DFT results

Ti3Sn [Cmcm] / r²SCAN / lattice parameter a: 5.733 angstrom / length of lattice vector b: 10.49 angstrom / unit-cell parameter c: 4.735 angstrom / ρ_calc: 6.117 g cm⁻³ / mean nearest-neighbour distance: 2.819 angstrom / average distance between Sn and its 12 nearest neighbours: 2.940 angstrom; vs observed: a = 5.87, b = 10.37, c = 4.76 Å (93 K, powder X-ray diffraction, on the paper's own axes); Ti3Sn (P63/mmc): density 6 g/cm³
post-perovskite MgGeO3 [Cmcm], Mo substituting for Ge, 1 in 6 / HSE06 / lattice parameter a: 2.847 angstrom / length of lattice vector b: 9.368 angstrom / unit-cell parameter c: 6.998 angstrom / mean dopant–neighbour distance over the 6 closest atoms: 2.009 angstrom / change in average atomic volume: 2.901 %
Cs4TlBi3 [Pmm2] / r²SCAN / lattice parameter a: 4.853 angstrom / length of lattice vector b: 6.068 angstrom / unit-cell parameter c: 14.14 angstrom
orthorhombic Hf₃TaN₄ [Pmm2], Zr incorporated on the Hf sublattice (Zr_{Hf}) (site 2 of 3), 1 in every 12 substituted / r²SCAN / lattice parameter a: 3.096 angstrom / length of lattice vector b: 5.460 angstrom / unit-cell parameter c: 5.370 angstrom / mean dopant–neighbour distance over the 6 closest atoms: 2.297 angstrom / change in average atomic volume: 0.226 %
Sc2TiO5 [Cmcm] / r²SCAN / lattice parameter a: 3.885 angstrom / length of lattice vector b: 10.28 angstrom / unit-cell parameter c: 10.08 angstrom / ρ_calc: 3.592 g cm⁻³ / mean nearest-neighbour distance: 1.974 angstrom / average distance between Ti and its 6 nearest neighbours: 1.993 angstrom
triclinic CuBiW₂O₈ [P1], Mo incorporated on the W sublattice (Mo_{W}) (site 2 of 2), 1 in every 8 substituted / PBEsol / lattice parameter a: 5.002 angstrom / length of lattice vector b: 6.015 angstrom / unit-cell parameter c: 6.175 angstrom / mean dopant–neighbour distance over the 6 closest atoms: 1.960 angstrom / change in average atomic volume: -0.149 %
Cs5AgBr4 [I4/mmm] / r²SCAN / lattice parameter a: 5.204 angstrom / unit-cell parameter c: 36.85 angstrom / ρ_calc: 3.635 g cm⁻³ / mean nearest-neighbour distance: 3.656 angstrom / minimum atomic pair distance r_min: 3.641 angstrom
rhombohedral SnSb₂Te₄ [R3̄m], Hf incorporated on the Sn sublattice (Hf_{Sn}), 1 in every 4 substituted / r2SCAN+rVV10 / lattice parameter a: 4.386 angstrom / unit-cell parameter c: 41.13 angstrom / mean dopant–neighbour distance over the 6 closest atoms: 2.918 angstrom / change in average atomic volume: 0.128 %
tetragonal FeNiAl₂ [P4/mmm] / r²SCAN / lattice parameter a: 2.875 angstrom / unit-cell parameter c: 5.601 angstrom
orthorhombic Ni₄AlGe [Pmc2₁] / r²SCAN / lattice parameter a: 3.762 angstrom / length of lattice vector b: 7.287 angstrom / unit-cell parameter c: 4.959 angstrom
rhombohedral Ag₇Cu₂ [R3̄] / r²SCAN / lattice parameter a: 4.925 angstrom / unit-cell parameter c: 20.66 angstrom
triclinic ordered Ge₀.₈₇₅Si₀.₁₂₅ [P1], P incorporated on the Si sublattice (P_{Si}), 1 in every 4 substituted / r²SCAN / lattice parameter a: 4.002 angstrom / length of lattice vector b: 6.917 angstrom / unit-cell parameter c: 6.936 angstrom / mean dopant–neighbour distance over the 4 closest atoms: 2.427 angstrom / change in average atomic volume: 0.854 %